DFT results

[PET-OMAD-S (machine-learned potential)] LiF (space group Fm3̄m, No. 225), external pressure of 3 GPa: volume = 7.7 Å³/atom [measured: LiF (Fm-3m) at ambient pressure: volume = 8.17 Å³/atom (diffraction)]
[DFT-PBE] hexagonal GaN, uniaxially strained by -2% along [0001]: volume = 11.6 Å³/atom [measured: unstrained GaN (P63mc): volume = 11.52 Å³/atom (diffraction)]
[DFT-PBEsol] half-Heusler TiPtSn: volume = 19.4 Å³/atom [measured: volume = 19.48 Å³/atom (diffraction)]
[DFT-PBE] L12 ScPd₃: volume = 16.2 Å³/atom [measured: volume = 15.63 Å³/atom (diffraction)]
[DFT-r2SCAN] B2 ScAg: volume = 19.9 Å³/atom [measured: volume = 19.86 Å³/atom (diffraction)]
[optB88-vdW] MgGeN₂ (space group R3m, No. 160), biaxially strained by -1.5% in the (0001) plane: volume = 12.2 Å³/atom
[SCAN] cubic perovskite CsCdBr₃: volume = 33.8 Å³/atom [measured: volume = 30.28 Å³/atom (diffraction)]
[DFT-r2SCAN] fcc Ir, external pressure of 7.5 GPa: volume = 13.9 Å³/atom [measured: Ir (Fm-3m) at ambient pressure: volume = 14.15 Å³/atom (diffraction)]
[rev-vdW-DF2] A15 Ta₃Sb: volume = 18.3 Å³/atom [measured: volume = 18.24 Å³/atom (diffraction)]
[PET-OMat-S (machine-learned potential)] CsCl-type RuSi (space group Pm-3m): volume = 12.7 Å³/atom
[MACE-MPA-0+D3(BJ) (machine-learned potential)] B2PSb (space group R3m): volume = 14.7 Å³/atom
[DFT-PBE] antiperovskite MgCNi₃, biaxially strained by -1% in the (001) plane: volume = 11.0 Å³/atom